We ran MACE-MPA-0 (machine-learned potential) on orthorhombic ordered Ba$_{0.5}$Sr$_{0.5}$Mg$_{2}$AuAg [No. 38] and found that its Voigt–Reuss–Hill shear modulus is 16.21 GPa, its Young's modulus (Voigt–Reuss–Hill average) is 42.47 GPa, its Γ-point frequency of the computational cell's topmost phonon branch is 231.2 cm^-1, its BaMg$_{2}$AuAg–SrMg$_{2}$AuAg mixing energy (I4mm endmembers as reference) is 1.898 meV atom⁻¹, its ν$_{H}$ is 0.310 and its v$_{L}$ (polycrystal) is 3.122 km s⁻¹.

When rhombohedral aluminium nitride (AlN) [No. 160] is calculated with DFT-HSE06, the calculated band-gap energy is 5.12 eV. In experiments on AlN (hexagonal, P63mc), the band gap is 6.3 eV.

We ran DFT-HSE06 on monoclinic AlLaSeS [No. 6] and found that its calculated smallest direct gap is 1.373 eV.

We ran DFT-r2SCAN on rhombohedral Mg$_{2}$BaP$_{2}$O$_{8}$ [No. 148] and found that its harmonic average of the effective mass of holes over crystal directions is 2.218 mₑ.

When 1T-titanium(IV) selenide is calculated with HSE06+D3(BJ), the frequency of the lowest Γ-point optical mode (negative values denote imaginary frequencies) is 152.3 cm^-1.

When hexagonal TiHf$_{2}$N [No. 194] is calculated with HSE12s, the calculated band-gap energy is 0.00 eV.

We ran DFT-HSE06 on TiNbWAl [P4mm] and found that its calculated band-gap energy is 0.00 eV.

When monoclinic ordered LiTa$_{1.5}$Nb$_{1.5}$O$_{8}$ [No. 5] is calculated with DFT-r2SCAN, the average high-frequency dielectric constant is 4.967 and the polarization-averaged long-wavelength refractive index is 2.229.

When W2SnS3Se3 [Cm] (+1.6% biaxial strain in the (001) plane) is calculated with PET-OMat-S+D3(BJ) (machine-learned potential) (remark: without LO-TO splitting), the highest Γ-point phonon frequency is 351 cm^-1.

We ran HISS on Nb4Au3 [P6/mmm] and found that its calculated band-gap energy is 0.00 eV.

We ran DFT-PBEsol on orthorhombic zinc metavanadate (ZnV$_{2}$O$_{6}$) [No. 38] (at 2 GPa) and found that its volume per atom is 14.4 A^3/atom. When ZnV2O6 (C2) at ambient pressure is measured, the volume is 11.07 Å³/atom (diffraction).

We ran DFT-r2SCAN on Y5LaN6 [C2/m] and found that its formation enthalpy is -1.87 eV/atom.